First-principles data

Q: What does DFT (PBEsol) give for hcp Al in P63/mmc?
A: The density of states within about 0.4 eV of the Fermi level is 0.424 states/eV per atom, the shear modulus (Hill average) is 23.23 GPa, the Young's modulus (Hill average) is 63.48 GPa, the elastic constant C11 is 121.5 GPa, the elastic constant C12 is 61.45 GPa and the elastic constant C13 is 55.78 GPa.
In experiments on Al (fcc, Fm-3m), the shear modulus is 26 GPa and the Young's modulus is 72 GPa (298 K).

Task: estimate the HSE06 hybrid DFT result for tetragonal MoFeIr2 in P4/mmm.
Answer: density of states within about 0.4 eV of the Fermi level 0.451 states/eV per atom

Q: What does vdW-DF-cx give for tetragonal Hf2Zr2C in P4mm ((2+2) SL)?
A: The density of states within about 0.4 eV of the Fermi level is 1.127 states/eV per atom.

Task: estimate the OFR2 result for hexagonal MgAlB4 in P6/mmm ((1+1) SL).
Answer: density of states within about 0.4 eV of the Fermi level 0.114 states/eV per atom

Q: What does r2SCAN meta-GGA give for hexagonal PuSn2 in P6/mmm?
A: The density of states within about 0.4 eV of the Fermi level is 1.449 states/eV per atom, the spin polarisation near the Fermi level is 59.58 % and the largest spin moment on one atom is 5.610 μB.

Task: estimate the DFT-LDA result for trigonal InGaNAs in P3m1.
Answer: density of states within about 0.4 eV of the Fermi level 0.100 states/eV per atom

Q: What does HISS give for B19 TiAu martensite?
A: The density of states within about 0.4 eV of the Fermi level is 0.476 states/eV per atom, the spin polarisation near the Fermi level is -6.68 % and the largest spin moment on one atom is 1.240 μB.
In the lab, it shows an ordered moment of 0.15 μB (for Ti, at 2 K, by neutron diffraction, on a polycrystal).

Q: What does r2SCAN meta-GGA give for orthorhombic VW3 in Immm?
A: The density of states within about 0.4 eV of the Fermi level is 0.435 states/eV per atom.

Q: What does DFT-LDA give for ZrHf2Se in Cmcm?
A: The density of states within about 0.4 eV of the Fermi level is 0.649 states/eV per atom.

Q: What does r2SCAN meta-GGA give for trigonal V4AlInC2 in P-3m1 ((2+2) SL)?
A: The density of states within about 0.4 eV of the Fermi level is 0.601 states/eV per atom.

Q: What does r2SCAN meta-GGA give for orthorhombic PtRhIn4 in Pmmn ((2+2) SL) (remark: doubtful: the k-mesh, or the interpolation on it, may be too coarse)?
A: The density of states within about 0.4 eV of the Fermi level is 0.409 states/eV per atom.

Q: What does HSE06 hybrid DFT give for tetragonal Mn2Rh2Co2AlGa in P-4m2 ((2+2) SL)?
A: The density of states within about 0.4 eV of the Fermi level is 0.392 states/eV per atom, the spin polarisation near the Fermi level is -40.95 % and the largest spin moment on one atom is 3.908 μB.